BaSiN2 (R3m), on the lattice of PbSiN2 by PBE+D3(BJ) (remark: doubtful) → relative permittivity εr (electronic contribution, averaged over directions) 8.623, directionally averaged long-wavelength refractive index 2.937
HgZnSeTe (P3m1) by DFT-PBE → lowest ω_opt(Γ) (< 0 if imaginary) 28.94 1/cm
carbon, 2D slab, +1.6% biaxial strain in its plane by DFT-PBEsol → nearest-neighbor distance averaged over all atoms 1.444 Å, distance between the outermost atomic planes 0.000 Å, shortest C nearest-neighbour distance 1.444 Å, longest C–X distance (X = first-shell neighbor) 1.444 Å
ordered MoSe1.25Te0.75 (Pm) by PBE+D3(BJ) → lowest ω_opt(Γ) (< 0 if imaginary) 29.13 1/cm
CsNaCl2 (R-3m), -1.5% biaxial strain in the (0001) plane by DFT-PBE → lowest ω_opt(Γ) (< 0 if imaginary) 68.96 1/cm, relative permittivity εr (electronic contribution, averaged over directions) 2.536
ordered In0.5Ga0.5N (R3m) by PET-OMat-S (machine-learned potential) → formation energy -0.17 eV/atom
Ag2LiSb (Fm-3m) by MS2 → density of states within about 0.2 eV of the Fermi energy 0.111 states/eV per atom
matlockite (PbFCl) (P4/nmm), -4.5% uniaxial strain along [001] by GW (G₀W₀@PBE) → calculated band gap 4.85 eV; vs lab value: unstrained PbFCl (P4/nmm): band gap 5.2 eV (single crystal, reflection spectroscopy)
Cd9ScLu2 (P-3m1) by DFT-PBE → density of states within about 0.4 eV of the Fermi energy 0.726 states/eV per atom
Fe2Ta (P63/mmc) by DFT-PBE → volume 13.1 Å³/atom
rhombohedral antimony, at 1.5 GPa by DFT-PBE (remark: doubtful) → density of states within about 0.2 eV of the Fermi energy 0.069 states/eV per atom
Pb7SeTe6 (C2/m) by DFT-PBEsol → volume 32.7 Å³/atom
calcium iodide, 2D slab by DFT-PBE → lowest ω_opt(Γ) (< 0 if imaginary) 65.32 1/cm
Al2GaTiSb4 (P-4m2) by PET-OMat-S (machine-learned potential) → lowest ω_opt(Γ) (< 0 if imaginary) 38.88 1/cm
MgCd2S3 (I-4m2) by HSE06@PBE → calculated band gap 2.57 eV
tantalum dioxide (I41/amd) by DFT (r2SCAN) → density of states within about 0.2 eV of the Fermi energy 0.213 states/eV per atom
MgCu3O4 (P-43m), at 4 GPa by DFT (LDA) → density of states within about 0.2 eV of the Fermi energy 1.011 states/eV per atom, max. atomic spin moment ms 0.000 μ_B
cinnabar-phase cadmium telluride by MACE-MPA-0 (machine-learned potential) → volume 32.2 Å³/atom; vs lab value: CdTe (F-43m): volume 34.01 Å³/atom (diffraction)
SnTiPb2O6 (Pmm2), +1.5% biaxial strain in the (100) plane by revPBE → effective mass of electrons 0.57 m_0
Sr2H2ClBr (P4mm), +0.8% uniaxial strain along [100] by DFT-PBEsol → calculated direct band gap 3.669 eV
Zr3NbO8 (P-4m2) by RPBE (remark: doubtful: it includes the strain energy of another functional's geometry) → formation energy -2.92 eV/atom
ordered AlP0.625As0.375 (Pm), on the lattice of Ga8P5As3 by PBE0@PBE → calculated band gap 3.05 eV
AgLi2HF2 (P-3m1), -0.75% biaxial strain in the (0001) plane by DFT-PBE (remark: doubtful) → density of states within about 0.2 eV of the Fermi energy 0.059 states/eV per atom
TiTaRuCo5 (Pmm2) by DFT-PBEsol → volume 11.7 Å³/atom
sinoite (disilicon dinitride oxide), +1% uniaxial strain along [001] by DFT-PBEsol → calculated band gap 4.86 eV
Zn4GeSiO8 (I-4) by DFT-PBE (remark: doubtful) → harmonic mean of the directional hole effective masses 3.232 m_0
Cd4La (I4/mmm) by DFT (r2SCAN) → formation energy -0.30 eV/atom
ordered Sn0.4Si0.6C (Cm) by PW91 → effective mass of electrons 0.30 m_0
ordered Ge0.5Si0.5O2 (P21), +1% uniaxial strain along [100] by DFT-PBE → effective mass of electrons 0.59 m_0
GaCu2ScO4 (P-3m1), -0.8% uniaxial strain along [0001] by PBE+U → volume 12.3 Å³/atom
wurtzite gallium arsenide (P63mc) by DFT-PBEsol → calculated density 5.299 g cm⁻³, nearest-neighbor distance averaged over all atoms 2.448 Å, unit cell dimension a 3.990 Å, cell parameter along the c axis 6.577 Å, average of the 4 shortest interatomic distances from the As site 2.451 Å; vs lab value: a = 3.989, c = 6.564 Å (powder); GaAs (zincblende, F-43m): density 5.316 g/cm³ (300 K)
Hf5C2N3 (R-3m) by DFT-PBEsol → density of states within about 0.2 eV of the Fermi energy 0.223 states/eV per atom